First-principles data

Within LDA, a two-dimensional (2D) nanosheet of CaMnCl4 (space group P2/m) (2 layers) is found to have an E_vac − E_VBM of 6.81 eV.
Within BEEF-vdW, the (10-10) surface of Zn3Se2Te (space group P63mc) (10.6 Å film) is found to have an E_vac − E_VBM of 5.39 eV.
trigonal K2SiH6 (11-20) (10.6 Å film) was studied in PBEsol, where its E_vac − E_VBM equals 3.70 eV.
Within r2SCAN, scheelite SrWO4 (101) (14.8 Å film) is found to have an E_vac − E_VBM of 6.04 eV.
Within rVV10, a two-dimensional (2D) nanosheet of SnSe (space group P21/m) (4 layers) (remark: doubtful: the cells may differ in a second way, such as a distortion that only some of them made, so their differences needn't come from the stated change) is found to have an E_vac − E_VBM of 4.51 eV. As measured, SnSe (orthorhombic (GeS-type, Pnma)) has an ionisation energy of 4.92 eV ((100) face, XPS secondary cut-off).
A sheet of BiNO4 (space group Aem2) (2 layers) was studied in rVV10, where its E_vac − E_VBM equals 8.19 eV.
Within LDA, a neutral Zr vacancy in a sheet of Zr2TiS6 (27-atom cell) (remark: doubtful) is found to have an E_vac − E_VBM of 6.60 eV.
Ca2HfPbO6 (010) (space group P21/c) (8.7 Å film) was studied in r²SCAN+rVV10, where its E_vac − E_VBM equals 6.48 eV.
A two-dimensional (2D) nanosheet of ZrS2I2 was studied in r2SCAN, where its E_vac − E_VBM equals 6.38 eV.
LiSn3BiTe5 (11-20) (space group R3m) (4.4 Å film) was studied in PBEsol, where its E_vac − E_VBM equals 4.71 eV.
Within PBEsol, a (001) film of BaCaSn (about 10 Å thick, with Sr for the outermost Ba) is found to have an E_vac − E_VBM of 2.73 eV.
Within r2SCAN, a (010)-cut slab of Ag2PdF4 (about 9 Å thick (on the ordered crystal's own axes), with Br for the outermost F) is found to have an E_vac − E_VBM of 6.00 eV.
CaAg2Se2 (11-20) (space group P-3m1) (6.4 Å film) was studied in r²SCAN+D4, where its E_vac − E_VBM equals 4.89 eV.
YAuO2 (10-10) (space group P63/mmc) (12.2 Å film) was studied in r2SCAN, where its E_vac − E_VBM equals 5.63 eV.
A sheet of Y2GeCl2 (space group R-3m) (2 layers) was studied in vdW-DF, where its E_vac − E_VBM equals 4.24 eV.
Within r2SCAN, Zr2TiO6 (100) (space group P42/mnm) (4.8 Å film) is found to have an E_vac − E_VBM of 8.02 eV.
KCaBrI2 (100) (space group P21/m) (17.5 Å film) was studied in r²SCAN+D3(BJ), where its E_vac − E_VBM equals 6.62 eV.
Within HSE06, a neutral vacant yttrium site in a sheet of YHSe2 (32-atom cell) (remark: doubtful) is found to have an E_vac − E_VBM of 5.24 eV.
Within r²SCAN+SOC, CsZnAs (11-20) (space group P-6m2) (6.3 Å film) is found to have an E_vac − E_VBM of 3.53 eV.
The (100) surface of MgZn2S2Se (space group Imm2) (7.8 Å film) was studied in PBEsol, where its E_vac − E_VBM equals 6.01 eV.
Within HSE06, the (010) surface of Sc3Ga2N5 (space group Immm) (8.9 Å film) is found to have an E_vac − E_VBM of 4.59 eV.
The (10-10) surface of RbKNaSb (space group P-3m1) (4.9 Å film) was studied in PBEsol, where its E_vac − E_VBM equals 1.90 eV.
Ga2Al2NP3 (11-20) (space group P3m1) (7.3 Å film) was studied in SCAN+rVV10, where its E_vac − E_VBM equals 5.73 eV.
Ge3Se4 (010) (space group C2/m) (5.6 Å film) was studied in r2SCAN, where its E_vac − E_VBM equals 4.75 eV.